pyrite-type CdSe2 was studied in hybrid DFT (HSE06), where its calculated bandgap equals 1.49 eV.

VFe2AlB4 (Pmmm, no. 47) was studied in DFT (r2SCAN), where its largest atomic magnetic moment equals 1.53 Bohr magnetons, its magnetization equals 0.00 T, its absolute spin polarisation at the Fermi level equals 0.00 % and its lowest energy among non-FM spin configurations, referenced to FM equals -27 meV per magnetic atom.

Within hybrid DFT (HSE06), Mg2ZnO3 (Immm, no. 71) is found to have a calculated Eg (direct) of 5.38 eV, a ρ of 4.75 g/cm³ and a formation energy with respect to competing phases of 40 meV atom⁻¹.

The (301) surface of CuAl2-type Ta2Ni (no spin) was studied in DFT (r2SCAN), where its surface formation energy equals 3.06 J/m^2.

Within DFT (r2SCAN), Ba4PdO6 (R-3c, no. 167) is found to have a bulk elastic modulus of 84 GPa.

SrTe2 (I4/mcm, no. 140) was studied in r²SCAN+rVV10, where its lattice thermal conductivity along the a axis at 300 K from the Boltzmann transport equation with r2SCAN equals 2.09 W/(m K), its κ_lat,b (300 K, BTE, r2SCAN) equals 2.09 W/(m K), its κL along c at 300 K (r2SCAN-BTE) equals 1.79 W/(m K), its MFP below which phonons contribute 50% of κ_lat at 300 K (r²SCAN, BTE) equals 14.2 nm, its average lattice thermal conductivity κL at 300 K without isotope scattering (Boltzmann transport equation, r2SCAN) equals 2.01 W/(m K) and its τ_4ph⁻¹/τ_tot⁻¹ for heat-carrying modes (r2SCAN-BTE, T = 300 K) equals 8.0 %.

Within r²SCAN+U, scheelite-type YCrO4 is found to have a volume per atom of 11.7 Å³/atom. Measurements on YCrO4 (I41/amd) find a volume of 13.17 Å³/atom (diffraction).

Within r²SCAN+rVV10, Y3Ag (Pnma) is found to have a modulus of elasticity in shear of 23 GPa and a modulus of elasticity of 60 GPa.